Computed values

Within PBEsol, Hf6Al2N (Fm-3m) is found to have a shear elastic modulus of 53 GPa and a Young's modulus of 140 GPa.
double perovskite Ca2InTaO6 was studied in r2SCAN, where its shear elastic modulus equals 85 GPa and its Young's modulus equals 217 GPa.
Within r2SCAN+rVV10, Nb2Te3 (C2/m) is found to have a shear elastic modulus of 33 GPa and a Young's modulus of 83 GPa.
Within r2SCAN, Y12Si5S28 (P3) is found to have a shear elastic modulus of 34 GPa and a Young's modulus of 87 GPa.
Within r2SCAN, CaAl2C2 (P-3m1) is found to have a shear elastic modulus of 117 GPa and a Young's modulus of 271 GPa.
Within r2SCAN, Ti5In2Sb (I4/mmm) is found to have a shear elastic modulus of 67 GPa and a Young's modulus of 168 GPa.
NbN (Fm-3m) was studied in r2SCAN, where its shear elastic modulus equals 134 GPa and its Young's modulus equals 353 GPa. When it is measured, the shear modulus is 165 GPa (Voigt average of elastic constants measured by neutron scattering) and the Young's modulus is 400 GPa (sound velocity).
LaNi2AsO6 (P1) was studied in r2SCAN+U+rVV10, where its shear elastic modulus equals 54 GPa and its Young's modulus equals 140 GPa.